Calculated properties

zinc-blende BeSe (temperature: 300) was studied in r²SCAN+rVV10, where its phonon thermal conductivity κph in the direction where it is highest, from the Boltzmann equation with r2SCAN at 300 K equals 105.32 W/m-K, its r2SCAN-BTE orientationally averaged lattice thermal conductivity at 300 K in the isotopically pure limit equals 256.60 W/m-K, its four-phonon contribution to the total scattering rate of heat-carrying phonons at 300 K (dispersion-corrected r2SCAN) equals 8.0 %, its phonon mean-free-path at a normalised accumulated thermal conductivity of 0.5 at 300 K (Peierls–Boltzmann equation, r²SCAN) equals 131.2 nm, its BTE-calculated LTC along the a axis at 300 K using r2SCAN equals 105.32 W/m-K and its r2SCAN lattice thermal conductivity κL in the b direction at 300 K from the phonon Boltzmann equation equals 105.32 W/m-K.
Within r2SCAN, orthorhombic Be2PN3 (Cmc2_1, no. 36) (temperature: 300) is found to have a phonon thermal conductivity κph in the direction where it is highest, from the Boltzmann equation with r2SCAN at 300 K of 137.37 W/m-K, a r2SCAN-BTE orientationally averaged lattice thermal conductivity at 300 K in the isotopically pure limit of 114.86 W/m-K, a four-phonon (4ph) share of scattering among the phonons responsible for heat transport at 300 K from the Peierls–Boltzmann equation in r2SCAN of 2.8 %, a phonon mean-free-path at a normalised accumulated thermal conductivity of 0.5 at 300 K (Peierls–Boltzmann equation, r²SCAN) of 135.0 nm, a BTE-calculated LTC along the a axis at 300 K using r2SCAN of 96.56 W/m-K and a r2SCAN lattice thermal conductivity κL in the b direction at 300 K from the phonon Boltzmann equation of 110.03 W/m-K.
Within r²SCAN+rVV10, orthorhombic ordered Hg0.25Zn0.75Se (Pmn2_1, no. 31) is found to have a phonon thermal conductivity κph in the direction where it is highest, from the Boltzmann equation with r2SCAN at 300 K of 2.83 W/m-K.
MgZn4S5 (Imm2) was studied in r²SCAN+rVV10, where its phonon thermal conductivity κph in the direction where it is highest, from the Boltzmann equation with r2SCAN at 300 K equals 20.84 W/m-K.
Within r2SCAN, monoclinic Al2Si2O7 (C2/c, no. 15) (temperature: 300) is found to have a phonon thermal conductivity κph in the direction where it is highest, from the Boltzmann equation with r2SCAN at 300 K of 24.08 W/m-K, a r2SCAN-BTE orientationally averaged lattice thermal conductivity at 300 K in the isotopically pure limit of 21.80 W/m-K, a four-phonon (4ph) share of scattering among the phonons responsible for heat transport at 300 K from the Peierls–Boltzmann equation in r2SCAN of 7.6 %, a phonon mean-free-path at a normalised accumulated thermal conductivity of 0.5 at 300 K (Peierls–Boltzmann equation, r²SCAN) of 144.5 nm, a BTE-calculated LTC along the a axis at 300 K using r2SCAN of 21.13 W/m-K and a r2SCAN lattice thermal conductivity κL in the b direction at 300 K from the phonon Boltzmann equation of 20.06 W/m-K.
Within r²SCAN+rVV10, orthorhombic Cs3BiTe3 (Pnma, no. 62) is found to have a phonon thermal conductivity κph in the direction where it is highest, from the Boltzmann equation with r2SCAN at 300 K of 0.27 W/m-K.
Within r2SCAN, tetragonal NiPt3S4 (P4_2/m, no. 84) (temperature: 300) is found to have a phonon thermal conductivity κph in the direction where it is highest, from the Boltzmann equation with r2SCAN at 300 K of 28.28 W/m-K, a r2SCAN-BTE orientationally averaged lattice thermal conductivity at 300 K in the isotopically pure limit of 27.75 W/m-K, a r2SCAN four-phonon scattering fraction for heat-carrying modes at 300 K of 10 %, a phonon mean-free-path at a normalised accumulated thermal conductivity of 0.5 at 300 K (Peierls–Boltzmann equation, r²SCAN) of 198.9 nm, a BTE-calculated LTC along the a axis at 300 K using r2SCAN of 28.28 W/m-K and a r2SCAN lattice thermal conductivity κL in the b direction at 300 K from the phonon Boltzmann equation of 28.28 W/m-K.
rhombohedral ordered MgSe0.75S0.25 (R3m, no. 160) was studied in r²SCAN+rVV10, where its phonon thermal conductivity κph in the direction where it is highest, from the Boltzmann equation with r2SCAN at 300 K equals 18.15 W/m-K and its isotope effect P = κ_pure/κ_nat − 1 on the lattice thermal conductivity at 300 K in vdW-corrected r2SCAN equals 6.9 %.
Within r2SCAN, cubic PtAsP (P2_13, no. 198) (temperature: 300) is found to have a phonon thermal conductivity κph in the direction where it is highest, from the Boltzmann equation with r2SCAN at 300 K of 45.23 W/m-K, a r2SCAN-BTE orientationally averaged lattice thermal conductivity at 300 K in the isotopically pure limit of 45.85 W/m-K, a four-phonon (4ph) share of scattering among the phonons responsible for heat transport at 300 K from the Peierls–Boltzmann equation in r2SCAN of 2.8 %, a phonon mean-free-path at a normalised accumulated thermal conductivity of 0.5 at 300 K (Peierls–Boltzmann equation, r²SCAN) of 257.7 nm, a BTE-calculated LTC along the a axis at 300 K using r2SCAN of 45.23 W/m-K and a r2SCAN lattice thermal conductivity κL in the b direction at 300 K from the phonon Boltzmann equation of 45.23 W/m-K.
orthorhombic Li2Si2O5 (Aem2, no. 39) was studied in r2SCAN, where its phonon thermal conductivity κph in the direction where it is highest, from the Boltzmann equation with r2SCAN at 300 K equals 14.50 W/m-K.
monoclinic Cs2CdSnSe4 (C2/c, no. 15) (temperature: 300) was studied in r²SCAN+rVV10, where its phonon thermal conductivity κph in the direction where it is highest, from the Boltzmann equation with r2SCAN at 300 K equals 0.31 W/m-K, its r2SCAN-BTE orientationally averaged lattice thermal conductivity at 300 K in the isotopically pure limit equals 0.29 W/m-K, its four-phonon (4ph) share of scattering among the phonons responsible for heat transport at 300 K from the Peierls–Boltzmann equation in r2SCAN equals 26.0 %, its phonon mean-free-path at a normalised accumulated thermal conductivity of 0.5 at 300 K (Peierls–Boltzmann equation, r²SCAN) equals 12.2 nm, its BTE-calculated LTC along the a axis at 300 K using r2SCAN equals 0.31 W/m-K and its r2SCAN lattice thermal conductivity κL in the b direction at 300 K from the phonon Boltzmann equation equals 0.31 W/m-K.
Within r2SCAN, GaGe6As (I-42m) (temperature: 300) is found to have a phonon thermal conductivity κph in the direction where it is highest, from the Boltzmann equation with r2SCAN at 300 K of 36.55 W/m-K, a r2SCAN-BTE orientationally averaged lattice thermal conductivity at 300 K in the isotopically pure limit of 38.33 W/m-K, a four-phonon (4ph) share of scattering among the phonons responsible for heat transport at 300 K from the Peierls–Boltzmann equation in r2SCAN of 7.8 %, a phonon mean-free-path at a normalised accumulated thermal conductivity of 0.5 at 300 K (Peierls–Boltzmann equation, r²SCAN) of 219.9 nm, a BTE-calculated LTC along the a axis at 300 K using r2SCAN of 36.55 W/m-K and a r2SCAN lattice thermal conductivity κL in the b direction at 300 K from the phonon Boltzmann equation of 36.55 W/m-K.
Within r²SCAN+rVV10, rhombohedral Sn13Te10S3 (R3, no. 146) (temperature: 300) is found to have a phonon thermal conductivity κph in the direction where it is highest, from the Boltzmann equation with r2SCAN at 300 K of 0.77 W/m-K, a r2SCAN-BTE orientationally averaged lattice thermal conductivity at 300 K in the isotopically pure limit of 0.71 W/m-K, a four-phonon (4ph) share of scattering among the phonons responsible for heat transport at 300 K from the Peierls–Boltzmann equation in r2SCAN of 17.8 %, a phonon mean-free-path at a normalised accumulated thermal conductivity of 0.5 at 300 K (Peierls–Boltzmann equation, r²SCAN) of 11.9 nm, a BTE-calculated LTC along the a axis at 300 K using r2SCAN of 0.77 W/m-K and a r2SCAN lattice thermal conductivity κL in the b direction at 300 K from the phonon Boltzmann equation of 0.77 W/m-K.
Within r2SCAN, stannite Cu2ZnSiTe4 (I-42m) (temperature: 300) is found to have a phonon thermal conductivity κph in the direction where it is highest, from the Boltzmann equation with r2SCAN at 300 K of 9.22 W/m-K, a r2SCAN-BTE orientationally averaged lattice thermal conductivity at 300 K in the isotopically pure limit of 8.81 W/m-K, a four-phonon (4ph) share of scattering among the phonons responsible for heat transport at 300 K from the Peierls–Boltzmann equation in r2SCAN of 15.5 %, a phonon mean-free-path at a normalised accumulated thermal conductivity of 0.5 at 300 K (Peierls–Boltzmann equation, r²SCAN) of 142.4 nm, a BTE-calculated LTC along the a axis at 300 K using r2SCAN of 9.22 W/m-K and a r2SCAN lattice thermal conductivity κL in the b direction at 300 K from the phonon Boltzmann equation of 9.22 W/m-K.
monoclinic Cu2ZnGeO4 (P2/m, no. 10) (temperature: 300) was studied in r2SCAN, where its phonon thermal conductivity κph in the direction where it is highest, from the Boltzmann equation with r2SCAN at 300 K equals 21.07 W/m-K, its r2SCAN-BTE orientationally averaged lattice thermal conductivity at 300 K in the isotopically pure limit equals 13.81 W/m-K, its four-phonon (4ph) share of scattering among the phonons responsible for heat transport at 300 K from the Peierls–Boltzmann equation in r2SCAN equals 16.0 %, its phonon mean-free-path at a normalised accumulated thermal conductivity of 0.5 at 300 K (Peierls–Boltzmann equation, r²SCAN) equals 117.8 nm, its BTE-calculated LTC along the a axis at 300 K using r2SCAN equals 8.32 W/m-K and its r2SCAN lattice thermal conductivity κL in the b direction at 300 K from the phonon Boltzmann equation equals 11.27 W/m-K.
LuCuO2 (R-3m) (temperature: 300) was studied in r2SCAN, where its phonon thermal conductivity κph in the direction where it is highest, from the Boltzmann equation with r2SCAN at 300 K equals 22.73 W/m-K, its r2SCAN-BTE orientationally averaged lattice thermal conductivity at 300 K in the isotopically pure limit equals 20.69 W/m-K, its four-phonon (4ph) share of scattering among the phonons responsible for heat transport at 300 K from the Peierls–Boltzmann equation in r2SCAN equals 14.1 %, its phonon mean-free-path at a normalised accumulated thermal conductivity of 0.5 at 300 K (Peierls–Boltzmann equation, r²SCAN) equals 169.3 nm, its BTE-calculated LTC along the a axis at 300 K using r2SCAN equals 19.37 W/m-K and its r2SCAN lattice thermal conductivity κL in the b direction at 300 K from the phonon Boltzmann equation equals 19.37 W/m-K.
Within r2SCAN, wurtzite GaN (P63mc) (temperature: 300) is found to have a phonon thermal conductivity κph in the direction where it is highest, from the Boltzmann equation with r2SCAN at 300 K of 232.55 W/m-K, a r2SCAN-BTE orientationally averaged lattice thermal conductivity at 300 K in the isotopically pure limit of 314.80 W/m-K, a four-phonon (4ph) share of scattering among the phonons responsible for heat transport at 300 K from the Peierls–Boltzmann equation in r2SCAN of 5.8 %, a phonon mean-free-path at a normalised accumulated thermal conductivity of 0.5 at 300 K (Peierls–Boltzmann equation, r²SCAN) of 356.6 nm, a BTE-calculated LTC along the a axis at 300 K using r2SCAN of 229.54 W/m-K and a r2SCAN lattice thermal conductivity κL in the b direction at 300 K from the phonon Boltzmann equation of 229.54 W/m-K. In experiments on GaN (P63mc), the thermal conductivity is 2 W/(cm K), or 200 W/(m K) (single crystal, 1e+18 carriers per cm³, in the basal plane, 298 K, n-type, laser flash).
Within r²SCAN+rVV10, tetragonal ordered Cs0.5Rb0.5Pb (I4_1/acd, no. 142) (temperature: 300) is found to have a phonon thermal conductivity κph in the direction where it is highest, from the Boltzmann equation with r2SCAN at 300 K of 0.24 W/m-K, a r2SCAN-BTE orientationally averaged lattice thermal conductivity at 300 K in the isotopically pure limit of 0.21 W/m-K, a four-phonon (4ph) share of scattering among the phonons responsible for heat transport at 300 K from the Peierls–Boltzmann equation in r2SCAN of 11.6 %, a phonon mean-free-path at a normalised accumulated thermal conductivity of 0.5 at 300 K (Peierls–Boltzmann equation, r²SCAN) of 18.3 nm, a BTE-calculated LTC along the a axis at 300 K using r2SCAN of 0.20 W/m-K and a r2SCAN lattice thermal conductivity κL in the b direction at 300 K from the phonon Boltzmann equation of 0.20 W/m-K.
PbGe4Si3 (I-42m) (temperature: 300) was studied in r²SCAN+rVV10, where its phonon thermal conductivity κph in the direction where it is highest, from the Boltzmann equation with r2SCAN at 300 K equals 24.56 W/m-K, its r2SCAN-BTE orientationally averaged lattice thermal conductivity at 300 K in the isotopically pure limit equals 24.31 W/m-K, its four-phonon (4ph) share of scattering among the phonons responsible for heat transport at 300 K from the Peierls–Boltzmann equation in r2SCAN equals 8.8 %, its phonon mean-free-path at a normalised accumulated thermal conductivity of 0.5 at 300 K (Peierls–Boltzmann equation, r²SCAN) equals 414.4 nm, its BTE-calculated LTC along the a axis at 300 K using r2SCAN equals 24.56 W/m-K and its r2SCAN lattice thermal conductivity κL in the b direction at 300 K from the phonon Boltzmann equation equals 24.56 W/m-K.
Within r2SCAN, monoclinic ordered Sn0.5Ge0.5Te (Cc, no. 9) is found to have a phonon thermal conductivity κph in the direction where it is highest, from the Boltzmann equation with r2SCAN at 300 K of 1.66 W/m-K.
Within r²SCAN+rVV10, Al2SeS2 (P3m1) (temperature: 300) is found to have a phonon thermal conductivity κph in the direction where it is highest, from the Boltzmann equation with r2SCAN at 300 K of 9.41 W/m-K, a r2SCAN-BTE orientationally averaged lattice thermal conductivity at 300 K in the isotopically pure limit of 7.09 W/m-K, a four-phonon (4ph) share of scattering among the phonons responsible for heat transport at 300 K from the Peierls–Boltzmann equation in r2SCAN of 6.5 %, a phonon mean-free-path at a normalised accumulated thermal conductivity of 0.5 at 300 K (Peierls–Boltzmann equation, r²SCAN) of 26.5 nm, a BTE-calculated LTC along the a axis at 300 K using r2SCAN of 9.41 W/m-K and a r2SCAN lattice thermal conductivity κL in the b direction at 300 K from the phonon Boltzmann equation of 9.41 W/m-K.
Within r²SCAN+rVV10, Te8Se (C2) (temperature: 300) is found to have a phonon thermal conductivity κph in the direction where it is highest, from the Boltzmann equation with r2SCAN at 300 K of 1.73 W/m-K, a r2SCAN-BTE orientationally averaged lattice thermal conductivity at 300 K in the isotopically pure limit of 1.20 W/m-K, a four-phonon (4ph) share of scattering among the phonons responsible for heat transport at 300 K from the Peierls–Boltzmann equation in r2SCAN of 8.1 %, a phonon mean-free-path at a normalised accumulated thermal conductivity of 0.5 at 300 K (Peierls–Boltzmann equation, r²SCAN) of 21.0 nm, a BTE-calculated LTC along the a axis at 300 K using r2SCAN of 1.55 W/m-K and a r2SCAN lattice thermal conductivity κL in the b direction at 300 K from the phonon Boltzmann equation of 0.91 W/m-K.
Na4WO5 (P21/c) (temperature: 300) was studied in r2SCAN, where its phonon thermal conductivity κph in the direction where it is highest, from the Boltzmann equation with r2SCAN at 300 K equals 2.99 W/m-K, its r2SCAN-BTE orientationally averaged lattice thermal conductivity at 300 K in the isotopically pure limit equals 2.65 W/m-K, its four-phonon (4ph) share of scattering among the phonons responsible for heat transport at 300 K from the Peierls–Boltzmann equation in r2SCAN equals 8.5 %, its phonon mean-free-path at a normalised accumulated thermal conductivity of 0.5 at 300 K (Peierls–Boltzmann equation, r²SCAN) equals 34.9 nm, its BTE-calculated LTC along the a axis at 300 K using r2SCAN equals 2.30 W/m-K and its r2SCAN lattice thermal conductivity κL in the b direction at 300 K from the phonon Boltzmann equation equals 2.99 W/m-K.
Within r2SCAN, spinel ZnGa2O4 (temperature: 300) is found to have a phonon thermal conductivity κph in the direction where it is highest, from the Boltzmann equation with r2SCAN at 300 K of 23.80 W/m-K, a r2SCAN-BTE orientationally averaged lattice thermal conductivity at 300 K in the isotopically pure limit of 24.18 W/m-K, a four-phonon (4ph) share of scattering among the phonons responsible for heat transport at 300 K from the Peierls–Boltzmann equation in r2SCAN of 4.2 %, a phonon mean-free-path at a normalised accumulated thermal conductivity of 0.5 at 300 K (Peierls–Boltzmann equation, r²SCAN) of 183.0 nm, a BTE-calculated LTC along the a axis at 300 K using r2SCAN of 23.80 W/m-K and a r2SCAN lattice thermal conductivity κL in the b direction at 300 K from the phonon Boltzmann equation of 23.80 W/m-K. Experimentally, it has a thermal conductivity of 22.9 W/(m K) (single crystal, 295 K, 2-omega method).
NbBO4 (I41/amd) (temperature: 300) was studied in r2SCAN, where its phonon thermal conductivity κph in the direction where it is highest, from the Boltzmann equation with r2SCAN at 300 K equals 46.25 W/m-K, its r2SCAN-BTE orientationally averaged lattice thermal conductivity at 300 K in the isotopically pure limit equals 38.63 W/m-K, its four-phonon (4ph) share of scattering among the phonons responsible for heat transport at 300 K from the Peierls–Boltzmann equation in r2SCAN equals 2.3 %, its phonon mean-free-path at a normalised accumulated thermal conductivity of 0.5 at 300 K (Peierls–Boltzmann equation, r²SCAN) equals 109.0 nm, its BTE-calculated LTC along the a axis at 300 K using r2SCAN equals 34.56 W/m-K and its r2SCAN lattice thermal conductivity κL in the b direction at 300 K from the phonon Boltzmann equation equals 34.56 W/m-K.
orthorhombic Tm2SnS5 (Imm2, no. 44) (temperature: 300) was studied in r2SCAN, where its phonon thermal conductivity κph in the direction where it is highest, from the Boltzmann equation with r2SCAN at 300 K equals 7.64 W/m-K, its r2SCAN-BTE orientationally averaged lattice thermal conductivity at 300 K in the isotopically pure limit equals 4.65 W/m-K, its four-phonon (4ph) share of scattering among the phonons responsible for heat transport at 300 K from the Peierls–Boltzmann equation in r2SCAN equals 16.6 %, its phonon mean-free-path at a normalised accumulated thermal conductivity of 0.5 at 300 K (Peierls–Boltzmann equation, r²SCAN) equals 38.2 nm, its BTE-calculated LTC along the a axis at 300 K using r2SCAN equals 7.64 W/m-K and its r2SCAN lattice thermal conductivity κL in the b direction at 300 K from the phonon Boltzmann equation equals 2.20 W/m-K.
Within r2SCAN, tetragonal PtSn2O6 (P4_2/mnm, no. 136) (temperature: 300) is found to have a phonon thermal conductivity κph in the direction where it is highest, from the Boltzmann equation with r2SCAN at 300 K of 46.34 W/m-K, a r2SCAN-BTE orientationally averaged lattice thermal conductivity at 300 K in the isotopically pure limit of 36.73 W/m-K, a four-phonon (4ph) share of scattering among the phonons responsible for heat transport at 300 K from the Peierls–Boltzmann equation in r2SCAN of 5.8 %, a phonon mean-free-path at a normalised accumulated thermal conductivity of 0.5 at 300 K (Peierls–Boltzmann equation, r²SCAN) of 102.4 nm, a BTE-calculated LTC along the a axis at 300 K using r2SCAN of 29.78 W/m-K and a r2SCAN lattice thermal conductivity κL in the b direction at 300 K from the phonon Boltzmann equation of 29.78 W/m-K.
3R-LaCuO2 (temperature: 300) was studied in r2SCAN, where its phonon thermal conductivity κph in the direction where it is highest, from the Boltzmann equation with r2SCAN at 300 K equals 20.23 W/m-K, its r2SCAN-BTE orientationally averaged lattice thermal conductivity at 300 K in the isotopically pure limit equals 15.21 W/m-K, its four-phonon (4ph) share of scattering among the phonons responsible for heat transport at 300 K from the Peierls–Boltzmann equation in r2SCAN equals 17.8 %, its phonon mean-free-path at a normalised accumulated thermal conductivity of 0.5 at 300 K (Peierls–Boltzmann equation, r²SCAN) equals 170.5 nm, its BTE-calculated LTC along the a axis at 300 K using r2SCAN equals 12.62 W/m-K and its r2SCAN lattice thermal conductivity κL in the b direction at 300 K from the phonon Boltzmann equation equals 12.62 W/m-K.
Tl3GeTe3 (R-3) (temperature: 300) was studied in r²SCAN+rVV10, where its phonon thermal conductivity κph in the direction where it is highest, from the Boltzmann equation with r2SCAN at 300 K equals 0.27 W/m-K, its r2SCAN-BTE orientationally averaged lattice thermal conductivity at 300 K in the isotopically pure limit equals 0.25 W/m-K, its four-phonon (4ph) share of scattering among the phonons responsible for heat transport at 300 K from the Peierls–Boltzmann equation in r2SCAN equals 15.9 %, its phonon mean-free-path at a normalised accumulated thermal conductivity of 0.5 at 300 K (Peierls–Boltzmann equation, r²SCAN) equals 8.7 nm, its BTE-calculated LTC along the a axis at 300 K using r2SCAN equals 0.24 W/m-K and its r2SCAN lattice thermal conductivity κL in the b direction at 300 K from the phonon Boltzmann equation equals 0.24 W/m-K.
rhombohedral MgZr(BO3)2 (R-3, no. 148) (temperature: 300) was studied in r2SCAN, where its phonon thermal conductivity κph in the direction where it is highest, from the Boltzmann equation with r2SCAN at 300 K equals 9.87 W/m-K, its r2SCAN-BTE orientationally averaged lattice thermal conductivity at 300 K in the isotopically pure limit equals 9.44 W/m-K, its four-phonon (4ph) share of scattering among the phonons responsible for heat transport at 300 K from the Peierls–Boltzmann equation in r2SCAN equals 4.4 %, its phonon mean-free-path at a normalised accumulated thermal conductivity of 0.5 at 300 K (Peierls–Boltzmann equation, r²SCAN) equals 31.9 nm, its BTE-calculated LTC along the a axis at 300 K using r2SCAN equals 9.87 W/m-K and its r2SCAN lattice thermal conductivity κL in the b direction at 300 K from the phonon Boltzmann equation equals 9.87 W/m-K.
Within r2SCAN, orthorhombic VO (Pbcm, no. 57) (temperature: 300, grain: 20) (remark: without scattering by spins) is found to have a phonon thermal conductivity κph in the direction where it is highest, from the Boltzmann equation with r2SCAN at 300 K of 48.62 W/m-K, a r2SCAN-BTE orientationally averaged lattice thermal conductivity at 300 K in the isotopically pure limit of 38.71 W/m-K, a BTE-calculated LTC along the a axis at 300 K using r2SCAN of 34.28 W/m-K, a r2SCAN lattice thermal conductivity κL in the b direction at 300 K from the phonon Boltzmann equation of 33.16 W/m-K and a lattice contribution to the c-axis thermal conductivity at 300 K from Boltzmann transport theory at the r2SCAN level of 48.62 W/m-K.
Within r2SCAN, monoclinic CuAuGa2Te4 (Pc, no. 7) (temperature: 300) is found to have a phonon thermal conductivity κph in the direction where it is highest, from the Boltzmann equation with r2SCAN at 300 K of 1.34 W/m-K, a r2SCAN-BTE orientationally averaged lattice thermal conductivity at 300 K in the isotopically pure limit of 1.20 W/m-K, a four-phonon (4ph) share of scattering among the phonons responsible for heat transport at 300 K from the Peierls–Boltzmann equation in r2SCAN of 22.9 %, a phonon mean-free-path at a normalised accumulated thermal conductivity of 0.5 at 300 K (Peierls–Boltzmann equation, r²SCAN) of 79.9 nm, a BTE-calculated LTC along the a axis at 300 K using r2SCAN of 1.18 W/m-K and a r2SCAN lattice thermal conductivity κL in the b direction at 300 K from the phonon Boltzmann equation of 1.06 W/m-K.